Computed values

Compound & Symmetry & Case & Functional & Remark & Result & expt. \\
\hline
orthorhombic ordered W$_{0.5}$Mo$_{1.5}$Nb & Amm2 & - & HSE12s & - & N(E) within ~0.2 eV of E$_F$ 0.407 states/eV per atom & - \\
trigonal ZrPt$_2$S$_2$Se$_4$ & P3m1 & shear strain of +1.5% between the [11$\bar{2}$0] and [1$\bar{1}$00] directions & r2SCAN+D3(BJ) & - & N(E) within ~0.2 eV of E$_F$ 0.103 states/eV per atom; strain energy E$_s$ 0.874 meV per atom; shearing stress 0.865 GPa & - \\
tetragonal intermetallic Ti$_3$Au & I4/mmm & - & HSE & - & N(E) within ~0.2 eV of E$_F$ 0.897 states/eV per atom & - \\
γ-TiCu & - & ε$_{biax}$ = +3% in the (110) plane, all other strains zero & DFT-LDA & - & N(E) within ~0.2 eV of E$_F$ 0.656 states/eV per atom; mean Fermi speed 3.679 10⁵ m/s & - \\
trigonal strontium iridium rhodium selenide (SrIrRhSe$_6$) & P312 & - & PBEsol+SOC & - & N(E) within ~0.2 eV of E$_F$ 0.391 states/eV per atom & - \\
orthorhombic ordered TiRh$_2$Si$_{0.5}$Ge$_{0.5}$ & Cmmm & ε$_{biax}$ = +1.5% in the (001) plane, all other strains zero & OFR2 & - & N(E) within ~0.2 eV of E$_F$ 0.375 states/eV per atom; strain energy E$_s$ 10.23 meV per atom; average in-plane stress (σ$_{xx}$ + σ$_{yy}$)/2 (tensile > 0) 7.818 GPa & - \\
tetragonal intermetallic Ca$_2$Ag & I4/mmm & - & DFT-LDA & - & N(E) within ~0.2 eV of E$_F$ 0.802 states/eV per atom; mean Fermi speed 4.411 10⁵ m/s & - \\
cubic hafnium phosphide (Hf$_4$P) & Pm$\bar{3}$m & - & M06-SX & - & N(E) within ~0.2 eV of E$_F$ 0.477 states/eV per atom & - \\
cubic intermetallic SrLaAgAl & F$\bar{4}$3m & - & r²SCAN & - & N(E) within ~0.2 eV of E$_F$ 0.708 states/eV per atom; mean Fermi speed 4.149 10⁵ m/s; polarization-averaged intraband plasma energy 3.932 eV & - \\
tetragonal intermetallic Pt$_4$NbW$_3$ & I4/mmm & - & r2SCAN+D3(BJ) & doubtful & N(E) within ~0.2 eV of E$_F$ 0.636 states/eV per atom & - \\
trigonal iridium silicide (Ir$_2$Si$_3$) & P$\bar{3}$m1 & - & r²SCAN & - & N(E) within ~0.2 eV of E$_F$ 0.203 states/eV per atom; polarization-averaged intraband plasma energy 4.698 eV; ħω_p,ab 5.277 eV; Drude plasma frequency for light polarized along c 3.246 eV; (ρλ)_avg over directions 19.53 10⁻¹⁶ Ω m²; product of resistivity and electron mean free path in the ab plane 16.07 10⁻¹⁶ Ω m² & - \\
tetragonal intermetallic ZnSc$_2$Zr & P4/mmm & - & GGA-PBEsol & - & N(E) within ~0.2 eV of E$_F$ 1.057 states/eV per atom; mean Fermi speed 2.254 10⁵ m/s; modulus of rigidity (Hill average) 42.90 GPa; Young's modulus (Voigt–Reuss–Hill average) 108.8 GPa; elastic modulus C$_{11}$ 130.8 GPa; elastic modulus C$_{12}$ 41.22 GPa & - \\
EuIrCuZn & R3m & - & HSE & - & N(E) within ~0.2 eV of E$_F$ 0.338 states/eV per atom; spin polarization ratio near the Fermi energy 9.29 %; maximum local spin moment 6.919 Bohr magnetons & - \\
orthorhombic intermetallic ErCoCu & Imma & - & HSE & doubtful: it relaxed to a cell whose proportions differ from the given one's by over 8% & N(E) within ~0.2 eV of E$_F$ 0.335 states/eV per atom; spin polarization ratio near the Fermi energy 35.58 %; maximum local spin moment 2.788 Bohr magnetons & - \\
orthorhombic magnesium aluminum silicide (Mg$_2$AlSi) & Amm2 & using the Mg$_2$GaSi cell parameters & r²SCAN & - & N(E) within ~0.2 eV of E$_F$ 0.208 states/eV per atom; mean Fermi speed 8.750 10⁵ m/s; polarization-averaged intraband plasma energy 4.985 eV; (ρλ)_avg over directions 19.55 10⁻¹⁶ Ω m² & - \\
AgLaCu & P4/nmm & - & HSE & - & N(E) within ~0.2 eV of E$_F$ 0.652 states/eV per atom; modulus of rigidity (Hill average) 19.91 GPa; Young's modulus (Voigt–Reuss–Hill average) 53.12 GPa; elastic modulus C$_{11}$ 71.13 GPa; elastic modulus C$_{12}$ 37.57 GPa; elastic modulus C$_{13}$ 45.43 GPa & - \\
tetragonal barium copper zinc oxide (Ba$_2$CuZnO$_4$) & P4/mmm & - & vdW-DF-cx & - & N(E) within ~0.2 eV of E$_F$ 0.090 states/eV per atom & - \\
hexagonal niobium ruthenium silicide (NbRuSi) & P$\bar{6}$m2 & +1% equibiaxial strain in (10$\bar{1}$0) & BLYP & - & N(E) within ~0.2 eV of E$_F$ 0.599 states/eV per atom; mean Fermi speed 4.772 10⁵ m/s; strain energy E$_s$ 2.798 meV per atom; average in-plane stress (σ$_{xx}$ + σ$_{yy}$)/2 (tensile > 0) 2.830 GPa & - \\
tetragonal scandium manganese silicide (ScMn$_2$Si$_2$) & I4/mmm & - & HISS & - & N(E) within ~0.2 eV of E$_F$ 0.219 states/eV per atom; spin polarization ratio near the Fermi energy -21.85 %; maximum local spin moment 4.125 Bohr magnetons & - \\
tetragonal YOs$_2$GeAs & I4mm & - & GGA-PBEsol & - & N(E) within ~0.2 eV of E$_F$ 0.402 states/eV per atom; modulus of rigidity (Hill average) 77.90 GPa; Young's modulus (Voigt–Reuss–Hill average) 202.5 GPa; elastic modulus C$_{11}$ 275.9 GPa; elastic modulus C$_{12}$ 109.3 GPa; elastic modulus C$_{13}$ 120.9 GPa & - \\
tetragonal intermetallic ZrAuAl$_2$ & P4/mmm & - & optB88-vdW & - & N(E) within ~0.2 eV of E$_F$ 0.415 states/eV per atom; mean Fermi speed 5.911 10⁵ m/s & - \\
α-titanium & - & shear strain of +3.6% between the [0001] and [11$\bar{2}$0] directions & GGA-PBEsol & - & N(E) within ~0.2 eV of E$_F$ 1.146 states/eV per atom; mean Fermi speed 2.624 10⁵ m/s; polarization-averaged intraband plasma energy 3.909 eV; (ρλ)_avg over directions 11.24 10⁻¹⁶ Ω m²; strain energy E$_s$ 3.232 meV per atom; shearing stress 1.574 GPa & unstrained Ti (P63/mmc): plasma energy 2.52 eV (Drude fit by eye to infrared optical constants) \\
orthorhombic intermetallic SrCaPdGa & Amm2 & - & SCAN & - & N(E) within ~0.2 eV of E$_F$ 0.551 states/eV per atom; mean Fermi speed 5.052 10⁵ m/s & - \\
trigonal silver indium telluride & P3m1 & - & GGA-PBEsol & - & N(E) within ~0.2 eV of E$_F$ 0.175 states/eV per atom & - \\